crystal  symmetry  case  theory  remark  result  experiment
neodymium hexaboride  Pm-3m  -  MS2  -  lattice constant a 4.110 Å  a = 4.12 Å (CaB6 type (D2_1))
ulexite (NaCaB₅O₆(OH)₆·5H₂O)  -  -  rev-vdW-DF2  -  lattice constant a 6.604 Å; lattice constant b 8.712 Å; lattice constant c 12.784 Å; cell angle α 105.18 degrees; cell angle β 90.53 degrees; cell angle γ 108.32 degrees  -
SrCu₂O₂  I4₁/amd  -  r2SCAN+D3  -  calculated band gap 2.0 eV  band gap = 3.34 eV (polycrystal, spectroscopic ellipsometry)
cubic boron phosphide  -  -  r2SCAN-L  -  lattice constant a 4.540 Å  a = 4.538 Å (sphalerite, 298 K, low-temperature form)
rock-salt EuS  Fm-3m  -  BEEF-vdW  -  bulk modulus 46 GPa  bulk modulus = 61 GPa (298 K)
β-CdP2  P43212  -  revPBE  of the electrons alone, at long wavelengths  refractive index 3.11; birefringence 0.0993  refractive index = 3.281 (single crystal, at 632.8 nm, along c, 293 K)
CsLu₇S₁₁  Cmce  cell and ions relaxed in r2SCAN+rVV10  mTASK  -  calculated least direct gap 3.35 eV  -
IrGe  Pnma  -  optB88-vdW  -  lattice constant a 5.601 Å; lattice constant b 3.649 Å; lattice constant c 6.322 Å  a = 5.605, b = 3.484, c = 6.296 Å (orthorhombic MnP-type, Pnma setting, single crystal X-ray diffraction, on the paper's own axes)
δ-erbium sesquisulfide  P2₁/m  -  optB88-vdW  -  energy of formation -2.2 eV/atom  -
nickel orthotellurate  R3  -  optB88-vdW  -  spin moment of Ni 1.48 μB  ordered moment = 1.93 μB (for Ni, 1.5 K, neutron powder diffraction)
Sc₅Ga₃  P6₃/mcm  -  RPBE  -  net moment 0.0 μB/atom  -
WB4  P63/mmc  -  revPBE  -  bulk modulus 288 GPa  WB4 (hexagonal hP10, P63/mmc): bulk modulus = 262.5 GPa (single crystal, 295 K, single-crystal X-ray diffraction under pressure to 54 GPa)
helvite (Be₃Mn₄Si₃O₁₂S)  -  -  r2SCAN0  -  bulk modulus 128 GPa  bulk modulus = 111 GPa (helvite, single crystal, single-crystal compression)
tistarite (titanium sesquioxide)  -  -  SCAN  -  energy of formation -3.2 eV/atom  formation enthalpy = -1520.9 kJ/mol (β, 298 K)
GdAg₂  I4/mmm  -  DFT-LDA  -  lattice constant a 3.646 Å; lattice constant c 9.108 Å  a = 3.728, c = 9.296 Å (MoSi2 type, X-ray diffraction)
antifluorite dipotassium sulfide  -  -  AM05  -  lattice constant a 7.407 Å  a = 7.39 Å (fluorite, X-ray diffraction)
cesium tin triiodide  Pnma  -  revPBE+D3  it relaxed far from the starting structure  energy of formation -0.9 eV/atom  -
Sr-122  I4/mmm  -  r2SCAN+D4  -  lattice constant a 3.958 Å; lattice constant c 12.589 Å  a = 3.928, c = 12.392 Å (tetragonal ThCr2Si2-type (122), powder X-ray diffraction)
TiAu2  I4/mmm  -  PET-OMat (a learned potential that was trained on PBE), at its own relaxed structure and not DFT's  -  energy of formation -0.5 eV/atom  -
VAu₂  Cmcm  -  rVV10  -  energy of formation 0.0 eV/atom  -
monoclinic gallia  -  geometry optimized with r2SCAN  HSE06 hybrid DFT  on the structure from r²SCAN  electronic permittivity 3.59  electronic permittivity = 3.7 (from n squared)
hexagonal Ce₃Al  -  -  AM05  -  spin moment of Ce 0.00 μB  -
Heusler Co₂MnSi  -  -  AM05  -  net moment 1.2 μB/atom  saturation moment per atom = 1.268 μB (L2_1 full Heusler, 4 K, neutron diffraction)
rock-salt ytterbium monoselenide  -  -  r2SCAN-L  -  energy of formation -2.1 eV/atom  formation enthalpy = -443.9 kJ/mol, or -2.3 eV/atom (298 K, mean of second and third law, EuSe thermal functions used, Knudsen weight loss)